NaH4BO4 [Cc] / DD-r²SCANH / theoretical VBM–CBM gap 9.80 eV
WK2O3S [C2/m] / HSE06 / theoretical VBM–CBM gap 4.74 eV
Ga2Dy4Ba9O18 [P-3] / HSE06 (remark: 4f levels left out) / theoretical VBM–CBM gap 4.96 eV
HfZrCl8 [Pma2] / PBE / theoretical VBM–CBM gap 3.20 eV
phenacite (Be2SiO4) / HSE06 / theoretical VBM–CBM gap 7.91 eV; vs measured: band gap = 8.5 eV (single crystal, 300 K, estimate from VUV reflection and luminescence excitation spectra)
Ni2Sr7O12 [R32] / HSE06 / theoretical VBM–CBM gap 0.00 eV
Cr2Al2S5 [R-3m] / r2SCAN / theoretical VBM–CBM gap 0.00 eV
W2VTa [Immm] / r2SCAN / theoretical VBM–CBM gap 0.00 eV
Li3TeI [P21/m] / r²SCAN+rVV10 / theoretical VBM–CBM gap 3.23 eV
MoTaSr2O6 [I4/m] / HSE06 / theoretical VBM–CBM gap 1.78 eV
SrLi2As2 [I4/mmm], start: HSE06 / GW (G0W0 from HSE06) / theoretical VBM–CBM gap 0.66 eV
RhReTa2 [Fm-3m] / r2SCAN / theoretical VBM–CBM gap 0.00 eV
Cs2SnAs2O6 [P-3m1] / r²SCAN+rVV10 / theoretical VBM–CBM gap 2.97 eV
ScY2O3Cl3 [Cmme] / r²SCAN+D4 / theoretical VBM–CBM gap 4.47 eV
chalcopyrite AlCuSe2 / DD-r²SCANH with spin-orbit coupling / theoretical VBM–CBM gap 2.60 eV; vs measured: band gap = 2.61 eV (diffuse reflectance)
KNa(BF4)2 [R-3] / HSE06 / theoretical VBM–CBM gap 10.22 eV
PSOF7 [P1] / r2SCAN / theoretical VBM–CBM gap 6.27 eV
LaB3C3 [Pm-3n] / PBE / theoretical VBM–CBM gap 0.65 eV
Zn2Mn2N [P4/mmm] / r2SCAN / theoretical VBM–CBM gap 0.00 eV
Cs2O [P21/c] / PBE / theoretical VBM–CBM gap 0.64 eV; vs measured: Cs2O (R-3m): band gap = 2.0 eV (n-type)
NaBiC2O6 [I222] / r2SCAN / theoretical VBM–CBM gap 4.22 eV
Rb2Li3AlSe4 [C222] / HSEsol / theoretical VBM–CBM gap 3.60 eV
Ir2NbB2 [Cc], without spin polarization / PBE / theoretical VBM–CBM gap 0.00 eV
BiGeTaO6 [P312] / r²SCAN+rVV10 / theoretical VBM–CBM gap 2.71 eV